RbK3Np2Se6 (space group C2/m) by r²SCAN+rVV10 shifted to the HSE06 gap -> calculated onset above band gap 0.13 eV, onset of direct absorption at 10 per μm 2.95 eV, direct absorption at 589 nm 3.4 per μm, efficiency of an ideal solar cell 0.5 μm thick by direct absorption 23.6 %
Pt9InSb2 (space group P4/mmm) by r2SCAN -> volume 16.5 Å³/atom
Ca2Ir3Ga9 (space group C2/c) by r2SCAN -> resistivity times mean free path along worst axis 50.4 ×10⁻¹⁶ Ω m²
RhPdSn6 (space group C2/m) by r2SCAN -> reflectance (450 nm) 63 %, reflectance (550 nm) 67 %, reflectance (633 nm) 68 %, reflectance (650 nm) 68 %
PmYNb2O8 (space group I-4) by r2SCAN -> energy of formation -3.44 eV/atom
LaNi3CuZn (space group P2/m) by r2SCAN -> mean Bader charge (La) 1.41 e, mean Bader charge (Ni) -0.37 e, mean Bader charge (Cu) -0.28 e, mean Bader charge (Zn) -0.02 e
V6AlSn (space group Pm-3) by r2SCAN -> plasma frequency 2.07 eV, rms Fermi velocity 1.68 ×10⁵ m/s, resistivity times mean free path 21.3 ×10⁻¹⁶ Ω m²
ScHf4Zn5 (space group P4/mmm) by r2SCAN -> energy of formation -0.27 eV/atom
wurtzite-stannite Cu2MgSiSe4 by r2SCAN -> bulk over shear modulus 2.55, longitudinal sound speed 4.61 km/s, transverse sound speed 2.34 km/s, mean sound speed 2.62 km/s, Debye temperature 278 K, minimum lattice thermal conductivity 0.66 W/(m K)
Mg2NiO4 (space group Imma) by r²SCAN+U shifted to the HSE06 gap -> calculated onset above band gap 0.48 eV, onset of direct absorption at 10 per μm 2.77 eV, direct absorption at 589 nm 0.00 per μm, efficiency of an ideal solar cell 0.5 μm thick by direct absorption 9.3 %
BaPd6Ga4 (space group P-6m2) by r2SCAN (remark: metallic, and in good metals electrons carry most of the heat) -> bulk over shear modulus 3.09, longitudinal sound speed 4.32 km/s, transverse sound speed 2.05 km/s, mean sound speed 2.31 km/s, Debye temperature 266 K, minimum lattice thermal conductivity 0.70 W/(m K)
C9H7CrO3 (space group P-1) by r²SCAN+rVV10 -> nearest neighbours (H–C) 1.08 Å, nearest neighbours (C–O) 1.16 Å, nearest neighbours (C–C) 1.42 Å, nearest neighbours (Cr–C) 1.81 Å
ScAg2Zn2 (space group Cm) by r2SCAN -> width of hyperbolic range 0.00 eV, mean interband ε2 from 800 to 2500 nm 29
LaYbS3 (space group Pnma) by HSE06 -> sizes of the largest moments within atomic spheres (Yb) 0.97 μB
YZr5N6 (space group C2/m) by r2SCAN -> plasma frequency 6.58 eV, rms Fermi velocity 8.27 ×10⁵ m/s, resistivity times mean free path 9.91 ×10⁻¹⁶ Ω m², lowest plasma frequency 6.21 eV, highest plasma frequency 7.10 eV, resistivity times mean free path along best axis 8.70 ×10⁻¹⁶ Ω m²
zircon-type HoPO4 by r2SCAN (remark: 4f levels left out) -> calculated least direct gap slope with log volume -7.95 eV, hydrostatic bulk modulus 155 GPa; vs experiment: bulk modulus 152 GPa (zircon, single crystal, 300 K, high-pressure single-crystal XRD)